First-principles data

Compound; Symmetry; measured; Theory; Remark; Result
Y3Se2S2; No. 12; -; r²SCAN+rVV10; -; second-order elastic constant C46 -9.7 GPa
C7H15ClN2O; No. 4; -; r²SCAN+rVV10 shifted to the HSE06 gap; -; "direct-transition absorption onset at α = 1 × 10⁴ cm⁻¹ 6.79 eV; calculated excess of the optical onset over the energy gap 0.10 eV; direct-transition absorption onset at α = 10 × 10⁴ cm⁻¹ 6.88 eV; linear absorption coefficient (direct transitions, 589 nm) 0.00 per μm; η_max of an ideal 0.5 μm thick solar cell (direct transitions only) 0.0 %"
ordered Cs0.75Na0.25Pb; No. 63; -; DFT-r2SCAN; -; "energy above hull (E_hull) 0.0 meV per atom; cohesive energy (E_coh) 2.20 eV atom⁻¹; volumetric mass density 5.72 g cm⁻³; E_form (SOC) -0.422 eV atom⁻¹"
strontium copper magnesium fluoride SrCuMgF6; No. 15; -; r²SCAN+U; -; "Cu–F nearest-neighbor distance 1.90 Å; Mg–F nearest-neighbor distance 1.96 Å; Sr–F nearest-neighbor distance 2.43 Å"
Al3Au2NiZr2Sc; No. 38; -; DFT-r2SCAN; metallic, and in good metals electrons carry most of the heat; "bulk/shear modulus ratio 2.34; longitudinal sound velocity 5.17 km s⁻¹; transverse sound velocity 2.70 km s⁻¹; average sound velocity 3.02 km s⁻¹; Debye temperature 345 K; κL,min 0.87 W/m·K"
C16H16Cl4N2O6U; No. 2; -; r²SCAN+rVV10; -; "second-order elastic constant C24 2.4 GPa; second-order elastic constant C25 -1.7 GPa; second-order elastic constant C26 -0.5 GPa; second-order elastic constant C34 1.4 GPa; second-order elastic constant C35 13.8 GPa; second-order elastic constant C36 -2.9 GPa"
lanthanum tin germanide La3Sn2Ge2; No. 71; -; DFT-r2SCAN; -; "average QTAIM atomic volume of La 25.7 Å3; average QTAIM atomic volume of Sn 34.9 Å3; average QTAIM atomic volume of Ge 26.7 Å3"
Au-In-Bi compound Au4In2Bi3; No. 12; -; r²SCAN+rVV10; -; "number of electrons in occupied 6s states per Bi atom 1.9; centre of gravity of the occupied Bi 6s states with respect to the Fermi energy -10.96 eV; number of electrons in occupied 6p states per Bi atom 3.1; centre of gravity of the occupied Bi 6p states with respect to the Fermi energy -3.10 eV"
SnK2S6O21; No. 147; -; DFT-r2SCAN; -; "calculated Eg^dir 4.56 eV; calculated fundamental gap including spin–orbit effects 4.57 eV"
Hf-Zr-Rh-Cu compound HfZrRhCu; No. 38; -; DFT-r2SCAN; -; "magnitude of the Zr quadrupole coupling constant 22.1 MHz; highest zero-field quadrupole resonance frequency of the Zr nuclei 6.61 MHz; Vzz(Rh) 6.28 ×10²¹ V/m²; (Vxx − Vyy)/Vzz at the Rh site 0.27; Vzz(Cu) 4.50 ×10²¹ V/m²; (Vxx − Vyy)/Vzz at the Cu site 0.17"
La-Y-Mg compound LaYMg4; No. 216; -; DFT-r2SCAN; -; "CIELAB lightness L* 82; a* -2; yellowness (b*) 2; C* 3"
U2V2O11 (uranyl divanadate); No. 14; -; r²SCAN shifted to the HSE06 gap; -; "direct-transition absorption onset at α = 1 × 10⁴ cm⁻¹ 4.39 eV; calculated excess of the optical onset over the energy gap 0.17 eV; direct-transition absorption onset at α = 10 × 10⁴ cm⁻¹ 4.85 eV; linear absorption coefficient (direct transitions, 589 nm) 0.00 per μm; η_max of an ideal 0.5 μm thick solar cell (direct transitions only) 0.0 %"
Y-Ta-Pt compound Y3TaPt12; No. 123; -; DFT-r2SCAN; -; compression modulus 204 GPa
Ag-Zn-Al compound Ag4Zn8Al; No. 25; -; DFT-r2SCAN; -; density of states at the Fermi energy 0.23 per eV per atom
titanium niobium aluminum nitride Ti3NbAl2N2; No. 156; -; DFT-r2SCAN; -; "modulus of rigidity 122 GPa; Young's modulus 297 GPa; transverse contraction ratio 0.22; volumetric mass density 4.96 g cm⁻³; hydrostatic bulk modulus 176 GPa; universal anisotropy 0.07"
Ba-Ga-Al compound Ba2Ga2Al; No. 12; -; DFT-r2SCAN; -; formation enthalpy -0.4 eV atom⁻¹
rhodium aluminum silicide Rh2AlSi; No. 63; -; DFT-r2SCAN; -; formation enthalpy -0.9 eV atom⁻¹
Ba-Pd-Pt-In compound Ba8PdPt2In; No. 10; -; DFT-r2SCAN; -; "spectral width of the indefinite-permittivity range 0.00 eV; interband ε2 averaged over 800–2500 nm 23"
C7H3ClN4; No. 14; -; r²SCAN+rVV10 shifted to the HSE06 gap; -; "refractive index extrapolated to infinite wavelength 1.95; clamped-ion dielectric permittivity ε(∞) 3.78; refractive index n (λ = 589 nm) 2.11; long-wavelength Δn 0.484; birefringence Δn at 589 nm 0.732; direct-transition absorption onset at α = 1 × 10⁴ cm⁻¹ 2.73 eV"
Ni6SnGe; P4/mmm; -; DFT-r2SCAN; -; "unscreened plasma frequency 1.93 eV; Fermi velocity vF (rms) 1.86 ×10⁵ m/s; ρλ 29.3 ×10⁻¹⁶ Ω m²; minimum plasma energy ħω_p 1.90 eV; maximum plasma energy ħω_p 1.98 eV; electrical resistivity times electron mean free path (ρ·λ) for transport along the best axis 27.2 ×10⁻¹⁶ Ω m²"
C12H9Cl4N2O2; No. 2; -; DFT-HSE06; -; "calculated Eg^dir 1.27 eV; calculated fundamental gap including spin–orbit effects 1.24 eV"
Mo-Ni-Pt compound MoNiPt6; No. 12; -; DFT-r2SCAN; -; "number of electrons in occupied 4d states per Mo atom 5.1; centre of gravity of the occupied Mo 4d states with respect to the Fermi energy -3.51 eV; number of electrons in occupied 3d states per Ni atom 8.7; centre of gravity of the occupied Ni 3d states with respect to the Fermi energy -2.06 eV; number of electrons in occupied 5d states per Pt atom 8.9; centre of gravity of the occupied Pt 5d states with respect to the Fermi energy -3.74 eV"
cesium strontium uranium selenide Cs2SrU3Se8; No. 160; -; r²SCAN+rVV10; -; net magnetic moment μ 0.4 μB per atom
Ca-Rh-Pt-Sn compound Ca2RhPtSn4; No. 38; -; DFT-r2SCAN; -; calculated band gap Eg 0.0 eV
Ca-La-Ni-Pt compound CaLa2Ni3Pt6; No. 166; -; DFT-r2SCAN; -; "PDOS(EF) of calcium 3d orbitals per eV per atom of Ca 0.15; PDOS(EF) of lanthanum 5d orbitals per eV per atom of La 0.36; PDOS(EF) of lanthanum 4f orbitals per eV per atom of La 0.046; PDOS(EF) of nickel 3d orbitals per eV per atom of Ni 0.63; PDOS(EF) of platinum 5d orbitals per eV per atom of Pt 0.30"
Ag2CdSiTe2Se2; Fmm2; -; r²SCAN+rVV10; -; "electron effective mass me* along the a direction 0.11 m_e; me* along b 0.11 m_e; electron effective mass along c 0.14 m_e"
thallium protactinium sulfide Tl5PaS6; No. 12; -; r²SCAN+rVV10; -; "imaginary part of the interband dielectric function at 3 eV 9.1; imaginary part of the interband dielectric function at 5 eV 11"
cobalt iron germanide Co2FeGe; No. 123; Co2FeGe (full-Heusler, Fm-3m): saturation moment per atom = 1.435 μB; DFT-r2SCAN; -; "volume magnetization μ0M 1.47 T; P(EF) 34 %"
La2SeF4; No. 136; -; DFT-r2SCAN; -; "band gap pressure coefficient 45.7 meV/GPa; calculated band-gap deformation potential dE_g/d ln V -4.33 eV; calculated V(∂Eg^dir/∂V) -4.33 eV; hydrostatic bulk modulus 94.8 GPa"
Hf-Ru-Rh compound Hf2RuRh; No. 51; -; DFT-r2SCAN; -; "Hf–Ru nearest-neighbor distance 2.79 Å; Hf–Rh nearest-neighbor distance 2.81 Å"
copper gallium zirconium sulfide CuGaZrS3; No. 63; -; DFT-r2SCAN; -; "hole effective mass along b 0.28 m_e; m*h,a 0.55 m_e; c-axis hole mass mh,c 0.67 m_e"
Y-Pt-Al compound YPtAl2; No. 63; -; DFT-r2SCAN; -; "R(450 nm) 51 %; R(550 nm) 55 %; R(633 nm) 58 %; R(650 nm) 58 %"